Calculated properties

C5FeS5 [C2/c], at 4 GPa by HSE12 -> computed min. direct gap 2.643 eV, orientationally averaged effective hole mass (harmonic average) 1.201 m_0
rhombohedral Y₂C [R3̄m] by PBEsol -> C13 21.92 GPa, C33 102.5 GPa, C44 11.54 GPa, ν_VRH 0.310, polycrystalline longitudinal sound velocity 4.585 km/s, transverse elastic wave velocity in the polycrystal 2.406 km/s
tetragonal Fr₂AsOF₅ [I4mm], -1.6% strain applied along the [110] axis by PBEsol -> E_strain 0.401 meV per atom, uniaxial tensile stress (negative in compression) -0.284 GPa
monoclinic Ti₂W₅ [C2/m], -0.8% strain applied along the [010] axis by EAM (force field) -> average volume per atom 16.3 Å3/atom
cubic BaSrCrNbO₆ [F4̄3m], alternating spin-up and spin-down (111) planes by PBEsol -> net magnetization 0.00 μB per atom
NaOsOBr4 [C2/m] by rev-vdW-DF2 -> formation energy -0.96 eV atom⁻¹
rhombohedral Ca₂Ni₃As [R3̄m] by r²SCAN+rVV10 -> density of states N(E) averaged over approximately E_F ± 0.2 eV 0.540 states/eV per atom
hexagonal ZnS [P6₃mc], +1% (0001) biaxial strain by PET-OMat-S (machine-learned potential) -> average volume per atom 20.5 Å3/atom; vs observed: unstrained ZnS (16-layer polytype, P63mc): volume = 19.78 Å³/atom (diffraction)
triclinic C₇H₇ClO₄ [P1̄], +1.5% (010) biaxial strain by DSH -> computed band gap 5.72 eV
rhombohedral Ti₄IrNi₃ [R3̄m], -0.8% (0001) biaxial strain by PBEsol -> density of states N(E) averaged over approximately E_F ± 0.2 eV 1.198 states/eV per atom, E_strain 1.375 meV per atom, mean in-plane normal stress in the tension-positive convention -2.170 GPa
tetragonal Fe₅CoRh₂ [I4/mmm], -2.25% biaxial strain parallel to (001), zero out-of-plane strain by PBEsol+DMFT -> largest persistent d-electron local moment in the paramagnet 2.368 μB, max. instantaneous d moment 2.655 μB
Ca4BiTe2Br [Cmme] by PBEsol -> average volume per atom 31.1 Å3/atom